Au3Sn (P-6m2), at 2.5 GPa
functional: LDA
calculated E$_{g}$: 0.00 eV

PtNiSi$_{4}$ (#166), under an applied pressure of 2.5 GPa
functional: GGA-PBEsol
calculated E$_{g}$: 0.00 eV

Zr2Ti2NbN5 (C2/m), -2% biaxial strain in the (001) plane
functional: GGA-PBEsol
calculated E$_{g}$: 0.00 eV

PbSrSn2O6 (P4/mmm)
functional: r²SCAN
calculated E$_{g}$: 2.24 eV

ordered CdS$_{0.75}$Se$_{0.25}$ (#8)
functional: HSE06@PBE
calculated E$_{g}$: 1.72 eV

Sn4Te3Se (R3m)
functional: GGA-PBE
calculated E$_{g}$: 0.00 eV

β-tin selenide, +1.5% biaxial strain parallel to (010), zero out-of-plane strain
functional: LAK
calculated E$_{g}$: 0.85 eV
experiment: unstrained SnSe (orthorhombic, Pnma): band gap = 0.9 eV

ordered In$_{0.5}$Ga$_{0.5}$Se$_{0.5}$Te$_{0.5}$, sheet, in-plane strain: -1.2%, biaxial
functional: PBE0@PBE
calculated E$_{g}$: 1.75 eV

AgCuO (#67)
functional: LDA
calculated E$_{g}$: 0.26 eV

gallium telluride, sheet
functional: HSE
calculated E$_{g}$: 2.11 eV

ordered Na$_{0.5}$Li$_{0.5}$TaO$_{3}$ (#146), -1.5% uniaxial strain parallel to [0001]
functional: LDA
calculated E$_{g}$: 3.13 eV

Ta$_{3}$Mo$_{2}$C$_{5}$ (#71), (100) plane strained biaxially by +2%
functional: LDA
calculated E$_{g}$: 0.00 eV

Ti$_{2}$CN (#166), +3% uniaxial strain parallel to [1$\bar{1}$00]
functional: GGA-PBEsol
calculated E$_{g}$: 0.00 eV

In$_{3}$Ga$_{2}$AlP$_{6}$ (#156), (0001) plane strained biaxially by +1.2%
functional: GGA-PBEsol
calculated E$_{g}$: 0.65 eV

CsCuO$_{2}$ (#63), (001) plane strained biaxially by -0.75%
functional: GGA-PBE
calculated E$_{g}$: 1.16 eV

thortveitite-type zinc pyrovanadate
functional: GW (G0W0@PBE)
calculated E$_{g}$: 3.73 eV

W$_{3}$ZrS$_{4}$Se$_{4}$ (#187), +2.4% biaxial strain parallel to (0001), zero out-of-plane strain
functional: PBE+D3(BJ)
calculated E$_{g}$: 0.00 eV

ordered PbSe$_{0.25}$S$_{0.25}$Te$_{0.5}$ (#123)
functional: LDA
calculated E$_{g}$: 0.00 eV

ordered PbS$_{0.5}$Se$_{0.5}$ (#25), under an applied pressure of 1.5 GPa
functional: LDA
calculated E$_{g}$: 0.18 eV
experiment: PbS0.5Se0.5 (alloy, Fm-3m) at ambient pressure: band gap = 0.33 eV (300 K)

Ni$_{2}$Cu$_{3}$Al$_{5}$ (#123), under +1.5% shear between [001] and [100]
functional: LDA
calculated E$_{g}$: 0.00 eV

rock-salt NaCl (Fm-3m), on the lattice of AgCl
functional: GW (G0W0@PBE)
calculated E$_{g}$: 8.55 eV
experiment: unstrained NaCl (Fm-3m): band gap = 8.5 eV

ordered In$_{0.5}$Al$_{0.5}$Te (#166), constrained to the LiAlTe$_{2}$ lattice
functional: GGA-PBE
calculated E$_{g}$: 0.00 eV

Ge2As2Te5 (P-3m1), +1.6% biaxial strain in the (0001) plane
functional: HSE06@PBE
remark: doubtful: the k-points may have missed a band edge, or a crossing of bands
calculated E$_{g}$: 0.45 eV

rock-salt barium sulfide (#225), (001) plane strained biaxially by +1%
functional: GGA-PBE
calculated E$_{g}$: 2.18 eV
experiment: unstrained BaS (rock salt, Fm-3m): band gap = 3.8 eV